Computed values

Cu2HgBr3I (Cm), neutral Br-on-I antisite, 35-atom cell; DFT-HSE06; calculated largest eigenvalue gap in the neighborhood of the Fermi level: 1.575 eV; calculated highest occupied to lowest unoccupied eigenvalue gap: 1.575 eV
KYIn2Cl6 (R3); v2-sregTM; calculated largest eigenvalue gap in the neighborhood of the Fermi level: 3.725 eV; calculated highest occupied to lowest unoccupied eigenvalue gap: 3.725 eV
NiBiF5 (C2/c), Al on the Ni site, substituted fraction x = 1/4; DFT-HSE06 (remark: not the ground state; doubtful: the cell isn't fully relaxed); calculated largest eigenvalue gap in the neighborhood of the Fermi level: 4.212 eV; calculated highest occupied to lowest unoccupied eigenvalue gap: 0.076 eV; net μ_spin per cell: 5 μB; largest local spin magnetic moment μ_spin: 1.619 μB
MgZn3S2Se2 (R3m), neutral Se-on-S antisite defect (next to 1 Mg and 3 Zn), 32-site supercell; WC; calculated largest eigenvalue gap in the neighborhood of the Fermi level: 1.659 eV; calculated highest occupied to lowest unoccupied eigenvalue gap: 1.659 eV
RbCl3 (R-3m); r²SCAN+rVV10; calculated largest eigenvalue gap in the neighborhood of the Fermi level: 2.838 eV; calculated highest occupied to lowest unoccupied eigenvalue gap: 2.838 eV
huntite-type YAl3B4O12, In on the B site (site 1 of 2), substituted fraction x = 1/8; DD-RSH-CAM; calculated largest eigenvalue gap in the neighborhood of the Fermi level: 8.608 eV; calculated highest occupied to lowest unoccupied eigenvalue gap: 8.608 eV; vs observed: undoped YAl3B4O12 (R32): optical gap = 7.5 eV (ultraviolet transmission cutoff)
Sn2Ge2AsO7 (Cm), pair arrangement: intermediate; DFT-HSE06; calculated largest eigenvalue gap in the neighborhood of the Fermi level: 0.389 eV; calculated highest occupied to lowest unoccupied eigenvalue gap: 0.131 eV
AgAlTe2 (I-42d), S substituting for Te, 1 in 16; DFT-HSE06; calculated largest eigenvalue gap in the neighborhood of the Fermi level: 2.058 eV; calculated highest occupied to lowest unoccupied eigenvalue gap: 2.058 eV; vs observed: undoped AgAlTe2 (I-42d): band gap = 2.3 eV